Simulation summary

We ran PET-OMAD-S (machine-learned potential) on Zr3MoSi2Ge2 (No. 25) and found that its lowest zone-centre optic mode frequency (negative when imaginary) is 34.37 cm^-1.

When Fe3Si (Fm-3m) (-2.4% uniaxial strain along [001]) is calculated with MVS, the net spin moment is 1.8 μB per atom. When unstrained Fe3Si (D0_3 (AlFe3 type), Fm-3m) is measured, the saturation moment per atom is 1.21 μB (6.5 K).

When 2H-tantalum diselenide is calculated with rVV10, the average volume per atom is 23 Å³/atom. In the lab, it shows a volume of 21.58 Å³/atom (diffraction).

When Y2ZrP3 (No. 139) (ε_biax = -1% in the (001) plane) is calculated with PET-OMat-S (machine-learned potential), the strain-induced change in total energy is 3.448 meV atom⁻¹ and the average of the two in-plane principal stresses (tension taken as positive) is -2.672 GPa.

When Mg2La3In (No. 123) is calculated with r2SCAN meta-GGA (remark: doubtful: the average over energy may be far from the value at the Fermi level itself, and can even change the other way), the average DOS within approximately ±0.2 eV of the Fermi level is 1.154 states/eV per atom.

We ran DFT (PBEsol) on GaAl2P3 (Imm2) (+3% biaxial strain in the (001) plane) and found that its strain-induced change in total energy is 13.98 meV atom⁻¹ and its average of the two in-plane principal stresses (tension taken as positive) is 3.566 GPa.

When K2PtSe2 (No. 71) is calculated with PBEsol on HSE06 bands + spin-orbit coupling, the spherically averaged electron mobility μ_n (300 K) is 19.33 cm² V⁻¹ s⁻¹.

When In6N5As (P31m) is calculated with GFN1-xTB (tight binding), the c44 is 18.69 GPa, the polycrystalline Poisson's ratio ν (Hill average) is 0.352, the theoretical Vickers hardness (H_v, empirical model) is 3.482 GPa, the longitudinal sound velocity v_l (polycrystalline) is 4.022 km/s, the transverse wave speed c_T in a polycrystalline solid is 1.921 km/s and the θ_D from the mean sound velocity is 243.3 K.

When NbTi2C2N (No. 156) (keeping the HfTi2C2N lattice) is calculated with r2SCAN meta-GGA, the average DOS within approximately ±0.2 eV of the Fermi level is 0.326 states/eV per atom, the orientationally averaged unscreened plasma frequency is 4.852 eV, the ab-plane unscreened plasma frequency is 5.325 eV, the c-axis Drude plasma frequency is 3.730 eV, the direction-averaged ρλ is 12.39 10⁻¹⁶ Ω m² and the ρλ figure of merit for basal-plane transport is 10.67 10⁻¹⁶ Ω m².

When CaLuSe2 (No. 166) is calculated with BEEF-vdW, the formation energy per atom is -1.8 eV atom⁻¹.

When SrCaNI (P63mc) is calculated with G0W0+BSE, the E_b^exc of the direct-exciton ground state is 0.550 eV, the first bright exciton energy E_X is 3.088 eV and the n at 589 nm including e–h interaction is 2.432.

We ran r2SCAN+rVV10+SOC on MgPbC4N4S4 (No. 82) (remark: doubtful) and found that its m_h* (harmonic average over directions) is 1.511 m_0.

When Ta4WCr (No. 123) is calculated with HSE06 hybrid DFT, the average DOS within approximately ±0.2 eV of the Fermi level is 0.838 states/eV per atom.

When CaMgGe (P63/mmc) is calculated with r2SCAN meta-GGA, the ρλ figure of merit for basal-plane transport is 86.53 10⁻¹⁶ Ω m², the ρ_0 × λ (∥ c) is 74.50 10⁻¹⁶ Ω m², the polycrystalline Poisson's ratio ν (Hill average) is 0.184, the longitudinal sound velocity v_l (polycrystalline) is 5.287 km/s, the transverse wave speed c_T in a polycrystalline solid is 3.289 km/s and the θ_D from the mean sound velocity is 377.7 K.

When inverse spinel iron(II,III) oxide (+3% strain along the [001] axis, no transverse cell relaxation) is calculated with SevenNet-0 (machine-learned potential), the lowest zone-centre optic mode frequency (negative when imaginary) is -456.1 cm^-1.

We ran PBEsol+D3 on MgO2 (Cmcm) and found that its lowest zone-centre optic mode frequency (negative when imaginary) is -138.1 cm^-1.

We ran r2SCAN meta-GGA on CaScAu2Pb2 (No. 164) (remark: without LO-TO splitting) and found that its highest phonon wavenumber at q = 0 (without LO–TO splitting) is 183 cm^-1.

We ran rev-vdW-DF2 on Cd3HgS4 (P3m1) and found that its calculated minimum direct energy gap is 0.462 eV.

When TiAuAl2 (P4/mmm) is calculated with vdW-DF-cx, the average volume per atom is 16 Å³/atom.

We ran r2SCAN+D3(BJ)-ATM on Rb6OTe2 (No. 164) and found that its formation energy per atom is -1.2 eV atom⁻¹.

We ran PBE0 on Mg5S2SeTe2 (No. 160) and found that its calculated minimum direct energy gap is 3.042 eV.

When Cd4Bi (No. 164) is calculated with r2SCAN+SOC, the average DOS within approximately ±0.2 eV of the Fermi level is 0.361 states/eV per atom.

When ScPd2Ga2 (P-3m1) is calculated with r2SCAN meta-GGA, the ρ_0 × λ (∥ c) is 9.421 10⁻¹⁶ Ω m².

We ran HSE06 hybrid DFT on TaMoCuPt (No. 47) (remark: doubtful: it includes the strain energy of another functional's geometry) and found that its formation energy per atom is -0.2 eV atom⁻¹.

When Co2NiAl3 (C2/m) is calculated with DFT (PBEsol) (remark: without LO-TO splitting), the highest phonon wavenumber at q = 0 (without LO–TO splitting) is 409 cm^-1.

We ran WC on LaMgZn2Al2 (No. 164) and found that its average DOS within approximately ±0.2 eV of the Fermi level is 0.449 states/eV per atom.

When AlBP2 (No. 156) (external pressure of 6 GPa) is calculated with r2SCAN meta-GGA, the average volume per atom is 15 Å³/atom.

When Rb2ZrCl4Br2 (No. 139) is calculated with r2SCAN meta-GGA (remark: doubtful), the m_h* (harmonic average over directions) is 1.432 m_0.

We ran r2SCAN meta-GGA on silver tetracyanoborate (No. 215) (-3% uniaxial deformation along [001]) and found that its strain-induced change in total energy is 0.249 meV atom⁻¹ and its σ (uniaxial, tension positive) is -0.135 GPa.

We ran DFT (PBEsol) on HfZrTa2V4Ge4 (No. 107) and found that its average DOS within approximately ±0.4 eV of the Fermi level is 0.487 states/eV per atom.

We ran SCAN on RbVN2 (Fd-3m) and found that its average volume per atom is 18 Å³/atom.

When Ti2CuAg3 (No. 187) (ε_biax = -1.5% in the (11-20) plane) is calculated with LDA (VWN), the average DOS within approximately ±0.2 eV of the Fermi level is 0.758 states/eV per atom.